Compound; Symmetry; System; Method; Remark; Phonon-limited resistivity at 300 K [μΩ cm]; measured
ZrW2; Fd-3m, No. 227; -; DFT-r2SCAN; -; 11; -
AlB2-type ZrB2; P6/mmm; -0.5% biaxial strain in the (10-10) plane; DFT-r2SCAN; -; 5; unstrained ZrB2 (P6/mmm): resistivity = 9.2 μΩ cm (298 K)
TiZr2N3; I4/mmm, No. 139; -; DFT-PBEsol; -; 26; -
NiAl2; P-3m1; -; DFT-r2SCAN; -; 7; -
Pt; Fm-3m; +3% biaxial strain in the (001) plane, other dimensions held; DFT-PBEsol; -; 12; unstrained Pt (fcc, Fm-3m): resistivity = 9.8 μΩ cm (273 K)
CdI2-type palladium ditelluride; -; -; DFT-PBEsol; -; 18; resistivity = 23 μΩ cm (single crystal, 295 K, electrical transport)
Mo3Al; Immm, No. 71; -; DFT-PBEsol; -; 27; Mo3Al (Pm-3n): resistivity = 45.9 μΩ cm (293 K)
rock-salt ScS; Fm-3m; +2.25% uniaxial strain along [110]; DFT-PBEsol; doubtful; 30; unstrained ScS (Fm-3m): resistivity = 20 μΩ cm (300 K)
γ-CuTi-type ZrAg; -; -; DFT-PBEsol; -; 15; -
LaNi2P2; I4/mmm, No. 139; -; DFT-PBEsol; -; 23; resistivity = 152 μΩ cm (polycrystal, 300 K, four-probe ac)
MoTiN2; P-6m2, No. 187; in the HfTiN2 lattice; DFT-r2SCAN; doubtful; 102; -
RhCu; P3m1, No. 156; in the AlCu lattice; DFT-PBEsol; -; 15; -
fluorite-type PtAl2; Fm-3m; -; DFT-r2SCAN; -; 7; -
ordered Ta0.5Nb0.5C; P-4m2, No. 115; -; DFT-r2SCAN; -; 18; -
TaNbMo2; P2/m; -; DFT-PBEsol; -; 5; -
rock-salt hafnium mononitride; -; -; DFT-r2SCAN; -; 16; resistivity = 32 μΩ cm (300 K)